Simulation summary

WMoN (No. 160) by DFT-LDA -> enthalpy of formation -0.47 eV atom⁻¹
antiperovskite Sr₃PbO (No. 221) by DFT (PBEsol) -> bulk modulus 47 GPa
Ag (No. 225) by DFT (PBE) -> ⟨vF⟩ 13.88 10⁵ m/s, unscreened plasma energy averaged over polarisation directions 8.974 eV, bulk resistivity × MFP, directional mean 8.692 10⁻¹⁶ Ω m² [observed: plasma energy 9 eV (approximate, Drude plasma energy)]
rock-salt LaS (No. 225), ε_biax = -0.8% in the (001) plane by r2SCAN meta-GGA -> average DOS within approximately ±0.2 eV of the Fermi level 0.550 states/eV per atom, ⟨vF⟩ 7.237 10⁵ m/s, unscreened plasma energy averaged over polarisation directions 5.882 eV, in-plane Drude plasma frequency 5.912 eV, ħω_p,c 5.821 eV, bulk resistivity × MFP, directional mean 11.16 10⁻¹⁶ Ω m²
NaCl-type YS by PET-OMAD-S (machine-learned potential) -> V/N 20.3 Å3/atom [observed: volume 20.65 Å³/atom (diffraction)]
TiMoGe (P3m1) by PET-OMat-S (machine-learned potential) -> V/N 16.8 Å3/atom
Nb₂CSn MAX phase by DFT (PBEsol) -> lattice parameter a 3.232 Å, c-axis length 13.75 Å, ρ_calc 8.451 g/cm^3, mean nearest-neighbor separation 2.380 Å [observed: a = 3.241, c = 13.802 Å (211 MAX phase), density 8.4 g/cm³ (theoretical density from lattice parameters)]
InSn₃ (No. 139) by DFT (PBE) (remark: doubtful: the k-mesh, or the interpolation on it, may be too coarse) -> average DOS within approximately ±0.4 eV of the Fermi level 0.479 states/eV per atom
YB₆ (No. 221), external pressure of 5 GPa by DFT (PBEsol) -> average DOS within approximately ±0.2 eV of the Fermi level 0.118 states/eV per atom
AlH3 (R-3c), +2% biaxial strain in the (10-10) plane by MACE-MPA-0 (machine-learned potential) -> strain energy per atom 2.593 meV/atom, direction-averaged in-plane stress σip (positive for tension) 2.223 GPa
L12 Zr₃Al by EAM (force field) -> V/N 22.4 Å3/atom [observed: volume 21.18 Å³/atom (diffraction)]
cubic TiH₂, ε_biax = -3% in the (001) plane by r2SCAN meta-GGA -> average DOS within approximately ±0.2 eV of the Fermi level 0.314 states/eV per atom, ⟨vF⟩ 2.843 10⁵ m/s, unscreened plasma energy averaged over polarisation directions 3.141 eV, in-plane Drude plasma frequency 3.246 eV, ħω_p,c 2.920 eV, bulk resistivity × MFP, directional mean 17.11 10⁻¹⁶ Ω m²
ZrWSi2 (P-6m2) by DFT (PBEsol) -> enthalpy of formation -0.25 eV atom⁻¹
antifluorite Rb2S (Fm-3m) by DFT (PBEsol) -> wavenumber of the lowest-lying optical phonon at the Brillouin zone centre (negative if imaginary) 82.31 cm⁻¹
InGaSbP₃ (No. 156) by DFT-LDA -> average DOS within approximately ±0.2 eV of the Fermi level 0.178 states/eV per atom
CuAu-ordered InGaSb2 (P-4m2) by PET-OMAD-S (machine-learned potential) -> V/N 31.5 Å3/atom
D022 TiAl3 (I4/mmm), at 6 GPa by DFT (PBEsol) -> lattice parameter a 3.755 Å, c-axis length 8.412 Å, ρ_calc 3.606 g/cm^3, mean nearest-neighbor separation 2.656 Å, shortest Al–neighbor distance in the first coordination shell 2.656 Å, first-shell Al bond distance (max.) 2.819 Å [observed: TiAl3 (tetragonal, I4/mmm) at ambient pressure: a = 3.849 Å; TiAl3 (I4/mmm) at ambient pressure: density 3.4 g/cm³]
zinc-blende GaAs (F-43m), at 0.5 GPa by HSE06@PBE -> computed energy gap 1.32 eV [observed: GaAs (F-43m) at ambient pressure: band gap 1.4 eV (300 K)]
c-BAs, ε_biax = +3% in the (001) plane by PET-OMat-S (machine-learned potential) -> κl,avg (300 K) 890.4 W/(m·K), lattice thermal conductivity perpendicular to the c axis at 300 K 908.1 W/(m·K), lattice thermal conductivity κL along c at 300 K 854.9 W/(m·K), isotopically pure lattice thermal conductivity κ_pure at 300 K, averaged over x, y and z 999.8 W/(m·K) [observed: unstrained BAs (F-43m): thermal conductivity 1000 W/(m K); unstrained BAs (zincblende, F-43m): thermal conductivity 1180 W/(m K) (single crystal, 298 K, isotopically pure 11B, highest of many spots, time-domain thermoreflectance)]
InAlPSb (No. 156) by PET-OMAD-S (machine-learned potential) -> polycrystalline shear modulus in the Voigt-Reuss-Hill approximation 20.46 GPa, Young's modulus E in the Hill approximation 54.68 GPa, elastic constant C11 78.70 GPa, elastic constant C12 44.15 GPa, elastic constant C13 36.13 GPa, elastic constant C33 114.8 GPa
WMoCAl (No. 156), lattice parameters set to WMoCSi values by DFT (PBEsol) -> mean nearest-neighbor separation 2.256 Å, ⟨d⟩ from the Al site to its 6 NNs 2.590 Å
ceria (CeO₂) (No. 225), ε_biax = +1.5% in the (001) plane by DFT (PBEsol) -> wavenumber of the lowest-lying optical phonon at the Brillouin zone centre (negative if imaginary) 261.8 cm⁻¹
rock-salt HfN (Fm-3m), -0.8% uniaxial strain along [110] by r2SCAN meta-GGA (remark: without LO-TO splitting) -> maximum zone-center phonon frequency (no LO-TO splitting) 500 cm⁻¹
VWCN (No. 160) by r2SCAN meta-GGA -> ab-plane ρ × λ 6.931 10⁻¹⁶ Ω m², ρλ figure of merit for c-axis transport 30.77 10⁻¹⁶ Ω m²